DFT results

- FeK$_2$Ge$_3$Se$_8$ [P2$_1$, no. 4]: PBE+U lattice constant a 7.577 Å, unit-cell edge length b 12.999 Å, unit-cell edge length c 17.921 Å, unit cell parameter beta 96.90 °
- CdCs$_2$Ge$_3$Se$_8$ [P2$_1$2$_1$2$_1$, no. 19]: r2SCAN+D4 volume per atom 31.8 Å³/atom; vs measured: volume = 31.10 Å³/atom (293 K, diffraction)
- bismuthinite (bismuth(III) sulfide): OFR2 C$_{33}$ 66.4 GPa, C$_{44}$ 31.9 GPa, C$_{66}$ 6.4 GPa
- cubic magnesium germanide: r2SCAN sound velocity, longitudinal 6.25 km/s, v$_T$ 3.99 km/s, Θ$_D$ 469 K; vs measured: Debye temperature = 492 K (from elastic constants measured by sound velocities at 80-300 K)
- cubic Laves phase Co$_2$Ta: r2SCAN+D3 enthalpy of formation -0.11 eV/atom
- L12 SnPd$_3$: r2SCAN+rVV10 volume per atom 15.8 Å³/atom; vs measured: volume = 15.61 Å³/atom (diffraction)
- ZnBa$_2$Si$_2$O$_7$ [C2/c, no. 15]: HSEsol electronic contribution to the dielectric constant 2.92
- zinc-blende HgSe [F-43m]: HSE06 enthalpy of formation -0.32 eV/atom; vs measured: formation enthalpy = -46 kJ/mol (298 K, thermochemical tables)
- α-SnO [P4/nmm]: B3LYP (remark: it relaxed far from the starting structure) lattice constant a 3.844 Å, unit-cell edge length c 6.735 Å; vs measured: a = 3.804, c = 4.826 Å (tetragonal PbO (B10) type)
- beryllium silicate (Be$_2$SiO$_4$) [R-3, no. 148]: HSEsol (remark: of the electrons alone, at long wavelengths) refraction index 1.65, birefringence Δn 0.0151; vs measured: refractive index = 1.654 (phenacite, at 589 nm, single listed index), size of the birefringence = 0.016 (phenakite, single crystal, at 589 nm)
- GdRu2 [P63/mmc]: r2SCAN m$_{spin}$(Gd) 7.17 μB, m$_{spin}$(Ru) 0.67 μB
- RbPb2Br5 [I4/mcm], on the r2SCAN+rVV10 structure: HLE17 theoretical energy gap 3.69 eV; vs measured: optical gap = 3.42 eV (polarized optical absorption edge)
- Mo5Ge3 [P63/mcm]: optB86b-vdW volume per atom 15.2 Å³/atom
- ZnEu$_2$BaO$_5$ [Pnma, no. 62]: revPBE m$_{spin}$(Eu) 6.05 μB
- GdK$_3$F$_6$ [P2$_1$/c, no. 14]: r2SCAN, harmonic (remark: with Born charges and ε∞ in PBEsol) maximum phonon frequency at Γ with the non-analytical term correction 459 cm^-1
- Pb$_7$O$_7$BBr$_3$ [C2/c, no. 15]: revTPSS theoretical E$_g$^dir 1.86 eV
- LuPrSe$_3$ [Cmcm, no. 63]: rev-vdW-DF2 enthalpy of formation -1.90 eV/atom
- pyrite-type ruthenium(IV) oxide: rVV10 B$_0$ 272 GPa; vs measured: bulk modulus = 399 GPa (cubic Pa-3)
- PbBi2S4 [Pnma]: r2SCANh (remark: it relaxed far from the starting structure) shear modulus of a randomly oriented polycrystal 19.8 GPa, isotropic Young's modulus 49.0 GPa, ν (polycrystalline) 0.235, C$_{11}$ 37.8 GPa, C$_{12}$ 18.5 GPa, C$_{13}$ 1.6 GPa
- anti-ReO3 copper(I) nitride: r2SCAN+D3 theoretical energy gap 0.18 eV; vs measured: optical gap = 1.92 eV (anti-ReO3, UV-vis absorption)
- pyrochlore Y2Ti2O7 [Fd-3m]: r2SCAN+rVV10 volume per atom 11.6 Å³/atom; vs measured: volume = 11.70 Å³/atom (293 K, diffraction)
- FeO [Fm-3m]: r2SCAN+U, Reuss's bound at 300 K B$_0$ 137 GPa; vs measured: bulk modulus = 153 GPa (wustite, isothermal)
- filled skutterudite Fe$_4$CeP$_{12}$: HSEsol lattice constant a 7.666 Å; vs measured: a = 7.792 Å (filled skutterudite, X-ray diffraction)
- AgPd(IO₃)₃ [P-1]: r2SCANh theoretical E$_g$^dir 2.95 eV
- KSbSe$_2$ [P-1, no. 2]: B3LYP theoretical energy gap 2.30 eV
- demicheleite-(I) (BiSI) [Pnma]: LAK lattice constant a 8.970 Å, unit-cell edge length b 4.296 Å, unit-cell edge length c 10.802 Å; vs measured: a = 8.513, b = 4.176, c = 10.262 Å (powder X-ray diffraction, on the paper's own axes)
- boron nitride (BN) [F-43m, no. 216]: r2SCAN theoretical energy gap 4.98 eV; vs measured: band gap = 6.17 eV (cubic, single crystal, indirect, derived from free exciton emission, cathodoluminescence)
- Ba2ZnV2O8 [P21/c]: PBE+D3 theoretical E$_g$^dir 3.49 eV
- M'-yttrium tantalate, at the r²SCAN equilibrium geometry: r2SCANh theoretical energy gap 5.46 eV; vs measured: band gap = 5.1 eV (powder, absorption edge and luminescence excitation)
- AlB2-type zirconium diboride: optB88-vdW lattice constant a 3.169 Å, unit-cell edge length c 3.563 Å; vs measured: a = 3.169, c = 3.53 Å
- olivine LFP: r2SCAN enthalpy of formation -2.22 eV/atom; vs measured: formation enthalpy = -1616 kJ/mol (high-temperature drop calorimetry)
- low-temperature argyrodite SnAg$_8$Se$_6$: LDA (remark: it relaxed far from the starting structure) volume per atom 21.3 Å³/atom; vs measured: volume = 22.80 Å³/atom (diffraction)